DFT results

[r2SCAN+rVV10] Bi3LiO3SICl [P2_1/m, monoclinic]: bulk modulus = 40 GPa
[r²SCAN] Sc5CN4 [I4/m, tetragonal]: density = 4.17 g/cm³, energy above competing phases = 100 meV/atom, cohesive energy = 6.45 eV/atom, states at Fermi level = 0.28 per eV per atom
[r2SCAN+U] SrMnO3 [Pm-3m]: formation energy = -2.51 eV/atom
[r2SCAN+U] W8Cu7SrO32 [C2, monoclinic] (remark: the magnetic order is undecided): magnetic moment = 0.02 μB/atom
[r²SCAN] IrGe2 [I4_1/acd, tetragonal], (116) surface: work function = 4.72 eV
[HSE] NaSrLaWReO12As [I-4, tetragonal]: volume = 14.0 Å³/atom
[r²SCAN] Ir4ThCsSi4 [P4/mmm, tetragonal]: shear modulus = 54 GPa, Young's modulus = 131 GPa
[r²SCAN] Ag2Ba4SiSe [P4/mmm, tetragonal]: shear modulus = 19 GPa, Young's modulus = 49 GPa
[r2SCAN+rVV10] ZnBeSe2 [Pmn21]: density = 4.90 g/cm³, cohesive energy = 3.60 eV/atom
[r²SCAN] Li17Zr9N17 [P3m1]: formation energy = -1.27 eV/atom
[HSE] ZrCuKSe3 [Cmcm, orthorhombic]: theoretical band gap = 1.01 eV [experimental value: band gap 0.9 eV (powder, diffuse reflectance)]
[r2SCAN+rVV10] Cu2CdSnTe3Se [Cm]: theoretical band gap = 0.11 eV